Simulation summary

crystal, symmetry, functional, remark, result, measured
B4AsP3, Pmn21, HSE, -, calculated minimum direct energy gap 1.82 eV; calculated Eg (with SOC) 1.66 eV; crystal density 3.64 g/cm³; E_compound − E_competing phases 22 meV/atom, -
β-bismuth niobate, -, HSE, -, calculated minimum direct energy gap 3.83 eV; calculated Eg (with SOC) 3.66 eV, "band gap = 3.36 eV (powder, diffuse reflectance)"
Cu3NbO4, I-42m, HSE, -, calculated minimum direct energy gap 1.44 eV, -
GeSiSb2As2, Pbam, HSE, -, calculated minimum direct energy gap 1.52 eV; calculated Eg (with SOC) 1.24 eV, -
H2BPO5, P1, HSE, -, calculated minimum direct energy gap 8.75 eV, -
KAlTiGeO6, C2, HSE, -, calculated minimum direct energy gap 5.78 eV; calculated Eg (with SOC) 5.77 eV, -
strontium dicarbide, P3121, HSE, -, calculated minimum direct energy gap 4.02 eV, -
In2SiF6, Fm-3m, HSE, -, calculated minimum direct energy gap 4.58 eV; calculated Eg (with SOC) 4.56 eV, -
Mg4Po3Se, I-42m, HSE, -, calculated minimum direct energy gap 2.01 eV; calculated Eg (with SOC) 1.33 eV, -
gallium aluminum nitride (Ga3AlN4), Amm2, HSE, -, calculated minimum direct energy gap 3.55 eV; crystal density 5.22 g/cm³; E_compound − E_competing phases 52 meV/atom, "Ga3AlN4 (alloy, P63mc): band gap = 3.95 eV (film, 106 nm, 300 K, spectroscopic ellipsometry)"
perovskite KUO3, -, HSE, -, calculated minimum direct energy gap 3.77 eV, -
Tl2Ba3Mo3Re2O20, I41/a, HSE, -, calculated minimum direct energy gap 3.79 eV, -
(NH4)3Zn5In2F15, C2, HSE, -, calculated minimum direct energy gap 4.81 eV; calculated Eg (with SOC) 4.35 eV, -
Ca2MoH6, Fm-3m, r²SCAN, -, calculated minimum direct energy gap 0.38 eV, -
Rb2PtTeO5, Cmcm, HSE, -, calculated minimum direct energy gap 3.09 eV, -
Zn4PSeSBr, I-4, HSE, -, calculated minimum direct energy gap 2.74 eV; calculated Eg (with SOC) 2.67 eV, -
beryllium cadmium hydride (Be6CdH12), R-3, HSE, -, calculated minimum direct energy gap 3.43 eV, -
calcium tin telluride (CaSnTe2), R-3m, HSE, -, calculated minimum direct energy gap 1.52 eV; calculated Eg (with SOC) 1.32 eV, -
potassium terbium sulfide (KTbS2), R-3m, HSE, 4f levels left out, calculated minimum direct energy gap 3.95 eV, -
ScAl6BC6, R-3m, HSE, -, calculated minimum direct energy gap 2.35 eV, -
CsGdF4, Pmma, HSE, -, calculated minimum direct energy gap 8.23 eV, -
PbMgTeO6, P-31c, HSE, -, calculated minimum direct energy gap 2.98 eV; calculated Eg (with SOC) 2.95 eV, -
rubidium potassium niobium telluride (RbKNb2Te4), P-3m1, HSE, -, calculated minimum direct energy gap 1.04 eV; calculated Eg (with SOC) 0.90 eV, -
BaCa(O2)2, C2/m, HSE, -, calculated minimum direct energy gap 4.13 eV; calculated Eg (with SOC) 4.12 eV, -